Task: estimate the TASK result for trigonal Fe$_{2}$Ga$_{3}$ (#164).
Answer: density of states within about 0.2 eV of the Fermi energy 0.232 states/eV per atom, spin polarization P close to the Fermi level -24.37 % and largest on-site spin moment 2.526 μ_B

Q: What does DFT (r2SCAN) give for W3TaB4 (Amm2) (+1% biaxial strain in the (100) plane)?
A: The a-axis lattice constant is 6.164 Å, the unit-cell parameter b is 3.227 Å, the lattice constant c is 8.612 Å, the volumetric mass density is 15.04 g/cc, the average nearest-neighbor distance is 2.096 Å and the minimum distance from W to its nearest neighbors is 2.330 Å.

Task: estimate the MACE-MPA-0 (machine-learned potential) result for orthorhombic In$_{5}$AlP$_{5}$Sb (#25) (-2% uniaxial deformation along [100]).
Answer: volume 26.7 Å^3/atom

Q: What does TM give for SrPt3B (P4mm)?
A: The E$_{f}$ is -0.52 eV atom⁻¹.

Task: estimate the SCAN result for trigonal Ru$_{5}$Pt$_{2}$Si$_{2}$Ge$_{2}$ (#156).
Answer: density of states within about 0.4 eV of the Fermi energy 0.713 states/eV per atom

Task: estimate the hybrid DFT (HSE06) result for orthorhombic InGa$_{2}$Al$_{2}$P$_{5}$ (#21).
Answer: volumetric mass density 3.600 g/cc, average nearest-neighbor distance 2.385 Å, a-axis lattice constant 5.548 Å, unit-cell parameter b 27.76 Å and lattice constant c 5.548 Å

Q: What does r2SCAN+D3(BJ) give for orthorhombic carbon bisulfide (#64) (pressurized to 1.5 GPa)?
A: The volume is 22.4 Å^3/atom.

Task: estimate the DFT (r2SCAN) result for cubic Nb$_{6}$InGa (#200) (+1.2% uniaxial deformation along [111]).
Answer: a-axis lattice constant 5.237 Å, volumetric mass density 8.578 g/cc, average nearest-neighbor distance 2.636 Å and mean lateral strain ε$_{lat}$ -0.469 %

Task: estimate the MS-PBEl result for RhAg2Cu3 (P3m1).
Answer: density of states within about 0.2 eV of the Fermi energy 0.634 states/eV per atom

Task: estimate the DFT (r2SCAN) result for monoclinic Hf$_{3}$S$_{5}$Se (#8) (under +0.75% shear between [010] and [100]).
Answer: theoretical minimum vertical band gap 1.454 eV
In the lab, unstrained Hf3S5Se (alloy, P-3m1) shows a band gap of 1.73 eV (300 K, optical absorption edge).

Q: What does r2SCAN+rVV10 give for wolframite-type MgWO4 (P2/c)?
A: The volume is 10.8 Å^3/atom.
Experiment gives it a volume of 10.98 Å³/atom (diffraction).

Task: estimate the DFT (r2SCAN) result for monoclinic Ge$_{3}$Si$_{3}$C$_{2}$ (#6).
Answer: density of states within about 0.2 eV of the Fermi energy 0.126 states/eV per atom

Task: estimate the DFT (r2SCAN) result for tetragonal BaSe$_{2}$Te (#113).
Answer: theoretical minimum vertical band gap 1.326 eV

Q: What does PET-OMat-S (machine-learned potential) give for D022 VNi$_{3}$?
A: The volume is 11.2 Å^3/atom.
In experiments on it, the volume is 11.14 Å³/atom (diffraction).

Q: What does DFT (PBEsol) give for BaSrPb2S4 (P2/m) (remark: doubtful)?
A: The direction-averaged hole mass m$_{h}$ (harmonic mean) is 0.349 m₀.

Q: What does DFT (LDA) give for monoclinic AsSbSeTe$_{2}$ (#5) (pressurized to 3 GPa)?
A: The volume is 25.8 Å^3/atom.